Simulation summary

[DFT (PBEsol)] PbZrO2Se in #123, under an applied pressure of 15 GPa (remark: doubtful: the cell may not be fully relaxed): calculated bandgap energy = 0.75 eV
[optB88-vdW] InNbS4 in #187: cell volume per atom = 21.4 Å^3/atom
[rev-vdW-DF2] hexagonal close-packed Pd: mean carrier speed at the Fermi energy = 2.442 10⁵ m/s
[WC] NaAuBr2 in #166: cell volume per atom = 24.7 Å^3/atom
[DFT (PBEsol)] NbWS4, sheet, both in-plane lattice constants changed by +0.8% (remark: without LO-TO splitting): highest optical phonon frequency at Γ = 394 cm^-1
[DFT (LDA)] wurtzite AlSb: cell volume per atom = 28.4 Å^3/atom [experimental value: AlSb (F-43m): volume 28.86 Å³/atom (diffraction)]
[RPBE] NaC in I41/acd, +1.5% biaxial strain in the (001) plane: calculated minimum vertical band gap = 3.734 eV
[TPSS] BiTiO3 in #221 (remark: doubtful: it includes the strain energy of another functional's geometry): ΔH_f = -2.06 eV/atom
[DFT (PBEsol)] Ba2ZrSnO6 in #123, uniaxial [001] strain of -3% (remark: doubtful): hole effective mass (harmonic mean over directions) = 1.073 m0
[DFT (r2SCAN)] AuAg2Cu2In7 in #3: cell volume per atom = 20.5 Å^3/atom
[vdW-DF] ZnGeN2 in #187: lowest zone-center optical phonon frequency (negative if imaginary) = -218.4 cm^-1
[DFT (LDA)] In2AlP2As in P-3m1: calculated bandgap energy = 0.00 eV
[DFT (PBE)] HfTiSe2Te2, sheet, +0.5% uniaxial strain along a shortest lattice vector: lateral strain ε_lat (in-plane) = -0.113 %
[DFT (PBEsol)] CaCl2 in #225: bulk modulus B_0 = 44 GPa
[SevenNet-l3i5 (machine-learned potential)] CrTiN2 in #123: lowest zone-center optical phonon frequency (negative if imaginary) = 120.5 cm^-1
[DFT (r2SCAN)] Cr4S3OBr4, sheet (remark: doubtful): E_vac − E_CBM = 5.29 eV
[DFT (r2SCAN)] SrCa in Pmma: bulk modulus B_0 = 14 GPa
[PW91] Cs4HFI2 in #65: calculated bandgap energy = 2.95 eV
[DFT (PBEsol)] MgZnNF in #187, (0001)-plane biaxial strain: -3%: total energy per atom referenced to zero strain = 21.11 meV/atom, average in-plane stress (tensile positive) = -9.917 GPa
[DFT (r2SCAN)] BiPO4 in Cmcm: CBM effective mass = 0.57 m0
[PET-OMAD-S (machine-learned potential)] WSe3 in #129: lowest zone-center optical phonon frequency (negative if imaginary) = -56.74 cm^-1
[DFT (PBE)] ordered inverse spinel Mg2TiO4, (001) plane strained biaxially by -4.5%, remaining dimensions unchanged: CBM effective mass = 2.27 m0
[rev-vdW-DF2] WSi2C3 in #156 (remark: doubtful: it includes the strain energy of another functional's geometry): ΔH_f = 0.10 eV/atom
[DFT (PBE)] MnB2 in #191, (0001)-plane biaxial strain: -1.6%: magnetic moment per atom = 0.00 μ_B/atom [experimental value: unstrained MnB2 (AlB2 type, P6/mmm): saturation moment per atom 0.0833 μB (bulk magnetic measurements)]